DFT results

crystal, space group, case, theory, remark, EA [eV], experiment
4H-CdI2, -, "two-dimensional (2D) nanosheet, 2L", PBE+D3(BJ), -, 3.95, -
InGaAlAs3, P63mc, "(10-10) surface, film thickness 3.5 Å", DFT (PBEsol), -, 3.63, -
InAlBAs3, P3m1, "(11-20) surface, 3.9 Å film", WC, -, 3.87, -
wolframite InTaO4, P2/c, "(001) surface, film thickness 5.2 Å", r2SCAN meta-GGA, -, 3.79, -
LiAuI4, P21/c, "two-dimensional (2D) nanosheet, 1-layer", r2SCAN+D3(BJ), -, 5.40, -
stishovite (SiO2), P42/mnm, "(100) surface, 10.6 Å film", MS2, -, 3.85, SiO2 (amorphous): electron affinity = 0.9 eV (298 K)
chalcopyrite CuGaSe2, I-42d, "(110) surface, film thickness 9.9 Å", DFT (PBEsol), -, 4.17, CuGaSe2 (I-42d): electron affinity = 4 eV
AlAs, -, "thin (110)-oriented layer, thickness ~10 Å, Sb replacing the outermost As atoms", DFT (PBE), -, 4.44, -
HgTe, F-43m, "(110) surface, film thickness 9.2 Å", HSEsol, -, 4.14, HgTe (F-43m): electron affinity = 5.5 eV
WSeS, C2/m, "sheet, 2 layers", r2SCAN+D3(BJ), -, 3.76, -
ScInGa2O6, P-3m1, "(10-10) surface, 5.7 Å film", PBE+rVV10L, -, 4.57, -
BiNbS2Se2, Pm, "two-dimensional (2D) nanosheet, 3L", HSE06 hybrid DFT, doubtful, 5.15, -
ZrPtS2Se2, -, "substitutional iodine on the sulfur site (next to 1 Pt and 2 Zr) in a sheet, I doping level: 12.5%", DFT (PBEsol), doubtful, 5.30, -
SnGeS2, Cm, "(010) surface, film thickness 7.7 Å", HSE06@PBE, -, 3.66, -
GaAlN2, -, "thin (11-20)-oriented layer, thickness ~8 Å, In replacing the outermost Al atoms", DFT (PBEsol), -, 4.12, -
GeS, R3m, "(11-20) surface, film thickness 7.5 Å", DFT (PBEsol), -, 4.03, GeS (Pnma): electron affinity = 4.11 eV (photoemission ionisation energy minus band gap)
brucite MgH2O2, -, "two-dimensional (2D) nanosheet, 2L", DFT-LDA, -, 1.18, -
ScGeSbTe4, R3m, "two-dimensional (2D) nanosheet, 1-layer", rSCAN, doubtful, 4.57, -
InGa4P5, Imm2, "(100) surface, 5.9 Å film", DFT (PBE), -, 4.78, -
InAlSb2, R3m, "(11-20) surface, 11.2 Å film", DFT (PBE), -, 3.94, -
Bi4Te5S, -, two-dimensional (2D) nanosheet, DFT (PBE), doubtful, 4.43, -
α-GeSe, -, "two-dimensional (2D) nanosheet, 4L", PBE0@PBE, -, 3.21, GeSe (Pnma): electron affinity = 4.27 eV (ionisation energy less the band gap)
alpha-MoCl3, C2/m, "two-dimensional (2D) nanosheet, 2L", DFT-LDA, -, 5.20, -
baddeleyite (ZrO2), -, "(010) surface, film thickness 7.9 Å", vdW-DF-cx, -, 1.24, ZrO2 (phase not stated): electron affinity = 2.5 eV
MgHg2S2Se, P3m1, "(11-20) surface, film thickness 8.4 Å", DFT (PBE), -, 4.46, -
BaAl2Te4, I422, "(100) surface, film thickness 4.2 Å", DFT (PBEsol), -, 3.22, -
AlInO3, R3c, "(11-20) surface, film thickness 7.7 Å", r2SCAN meta-GGA, -, 4.45, -
wurtzite MgTe, -, "(11-20) surface, film thickness 9.1 Å", r2SCAN+rVV10, -, 2.91, -
tetragonal BiOI, -, "two-dimensional (2D) nanosheet, 3L", HSE06@PBE, -, 4.53, -
corundum-type In2O3, R-3c, "(0001) surface, film thickness 4.8 Å", HSE06 hybrid DFT, -, 3.90, In2O3 (Ia-3): electron affinity = 4.5 eV
BiSbS3, C2/m, "two-dimensional (2D) nanosheet, 2L", HSE06@PBE, -, 4.73, -
wurtzite InSb, -, "(11-20) surface, film thickness 7.0 Å", DFT (PBE), -, 4.16, InSb (phase not stated): electron affinity = 4.59 eV (77 K)